SrCu2O3 (Pmmn), -0.5% uniaxial strain along [001] | HSE12s | cell volume per atom: 13.1 Å³ per atom
BiSnSe<sub>3</sub> (#148) | BEEF-vdW | cell volume per atom: 33.0 Å³ per atom
RbCsSbF<sub>5</sub> (#38) | DFT-r2SCAN | cell volume per atom: 20.2 Å³ per atom
VAgZn2 (P4/mmm), on the lattice of VAgAl2 | DFT-PBEsol | (ρλ)_ab: 10.63 10⁻¹⁶ Ω m² | ρλ along the c-axis: 13.89 10⁻¹⁶ Ω m²
Nb<sub>2</sub>SiP (#99) | DFT-HSE06 | E<sub>form</sub>: -0.63 eV per atom
GaTiSi (#63), +0.8% uniaxial deformation along [010] | DFT-r2SCAN | electronic DOS in a window of about ±0.2 eV centered on the Fermi energy: 0.492 states/eV per atom | strain energy: 0.476 meV/atom | uniaxial stress (tension positive): 1.184 GPa
tungstenite (WS<sub>2</sub>) (#194), +2% equibiaxial strain in (0001) | r²SCAN+D3(BJ) (remark: without LO-TO splitting) | maximum zone-center phonon frequency (no LO-TO splitting): 433 cm⁻¹; vs experiment: unstrained WS2 (P63/mmc): highest zone-centre phonon 438.3 cm⁻¹ (powder, 300 K, infrared reflectance)
ZnMgO<sub>2</sub> (#129), -1% equibiaxial strain in (001) | PBEsol on HSE06 bands + SOC | electron mobility averaged over all directions at 300 K: 257.4 cm² V⁻¹ s⁻¹ | electron mobility (strain-plane average, 300 K): 269.0 cm² V⁻¹ s⁻¹ | electron mobility perpendicular to the strained plane at 300 K: 234.3 cm² V⁻¹ s⁻¹